formula; space group; case; experiment; theory; remark; result
NaZn2Ge2; I4/mmm, tetragonal; -; -; DFT (PBEsol); -; mean atomic volume 18.7 Å³/atom
BaAl2TiO6; P4/mmm; -; -; MACE-MPA-0 (machine-learned potential); -; mean atomic volume 10.7 Å³/atom
W4SSe6Te; Cm, monoclinic; (100)-plane biaxial strain: -2.25%, cell clamped out of plane; -; rev-vdW-DF2; -; "harmonic mean of the directional hole effective masses 1.195 m0; elastic strain energy 15.83 meV/atom; mean in-plane stress (negative in compression) -5.550 GPa"
Mn3GaN; P4/mmm; -1.5% biaxial strain in the (001) plane; -; DFT (PBEsol); not the ground state; perpendicular strain ε⊥ along the (001) normal 0.706 %
Mn2ZrTiO6; R3, rhombohedral; uniaxial [1-100] strain of +0.5%; -; DFT (PBEsol); -; total magnetic moment per atom 0.00 μB per atom
GaAlPAs; P3m1, trigonal; (0001)-plane biaxial strain: +1%, cell clamped out of plane; -; DFT (PBEsol); -; lowest optical-branch frequency at the BZ center (negative for an imaginary mode) 54.50 cm-1
MgAlSi; P4/nmm, tetragonal; -; -; r2SCAN meta-GGA; -; electronic DOS in a window of about ±0.2 eV centered on the Fermi energy 0.326 states/eV per atom
Zr2Ni2In; P4/mbm, tetragonal; -; -; MACE-MPA-0 (machine-learned potential); -; formation enthalpy -0.51 eV per atom
titanium nitride; Fm-3m, cubic; keeping the HfN lattice; -; WC; -; "electronic DOS in a window of about ±0.2 eV centered on the Fermi energy 0.568 states/eV per atom; mean Fermi speed 5.607 10⁵ m/s"
Mg4TiSiO8; P3m1, trigonal; -; -; HSEsol; -; computed band gap 6.22 eV
ordered HgS0.75Se0.25; P3m1, trigonal; -; -; DFT (PBEsol); -; lowest optical-branch frequency at the BZ center (negative for an imaginary mode) 19.16 cm-1
CdHgPCl; Pmm2, orthorhombic; -2.4% biaxial strain parallel to (010); -; PBE+D3(BJ); -; lowest optical-branch frequency at the BZ center (negative for an imaginary mode) 48.86 cm-1
CrMoCN; P3m1, trigonal; -2% biaxial strain parallel to (0001); -; DFT (PBEsol); -; total magnetic moment per atom 0.20 μB per atom
Ba3VMn2O9; R-3m, rhombohedral; -; -; PBE+U; -; total magnetic moment per atom 0.47 μB per atom
Ti3NiPd2Ge3; Amm2; -; -; DFT (PBE); -; formation enthalpy -0.67 eV per atom
Ag2Bi; P6/mmm, hexagonal; -; -; LAK; doubtful; electronic DOS in a window of about ±0.2 eV centered on the Fermi energy 0.384 states/eV per atom
wurtzite magnesium telluride; -; at 3 GPa; MgTe (P63mc) at ambient pressure: volume 33.00 Å³/atom (diffraction); PET-MAD-S 1.6 (machine-learned potential); -; mean atomic volume 31.3 Å³/atom
Sn6SiO8; P63mc, hexagonal; -; volume 18.77 Å³/atom (diffraction); DFT (PBE); -; mean atomic volume 19.1 Å³/atom
MgCdZn2Te4; Cm, monoclinic; -; -; PBE+D3(BJ); -; harmonic mean of the directional hole effective masses 0.242 m0
MoCo; P4/mmm, tetragonal; -; -; r2SCAN meta-GGA; -; mean Fermi speed 6.045 10⁵ m/s
SrCo2O3; Cmmm, orthorhombic; +0.8% biaxial strain parallel to (010); -; DFT (PBE); -; "unit cell dimension a 3.865 Å; lattice constant b 11.34 Å; length of lattice vector c 3.713 Å; density 5.170 g/cm³; average nearest-neighbor distance ⟨dNN⟩ 1.996 Å; shortest Co–X distance (X in the first shell) 1.843 Å"
YRe2SiC; Cmcm, orthorhombic; uniaxial [001] strain of +0.5%; -; r2SCAN meta-GGA; -; "electronic DOS in a window of about ±0.2 eV centered on the Fermi energy 0.432 states/eV per atom; elastic strain energy 0.307 meV/atom; stress along the uniaxial loading direction (positive for tension) 1.160 GPa"
CuInO2; P3m1; on the lattice of CuGaO2; -; r²SCAN+D3(BJ)-ATM; -; "electronic DOS in a window of about ±0.2 eV centered on the Fermi energy 0.418 states/eV per atom; mean Fermi speed 2.107 10⁵ m/s"
AuCoSe2; Amm2, orthorhombic; -; -; SevenNet-0 (machine-learned potential); doubtful: it relaxed to a cell whose proportions differ from the given one's by over 8%; lowest optical-branch frequency at the BZ center (negative for an imaginary mode) -81.43 cm-1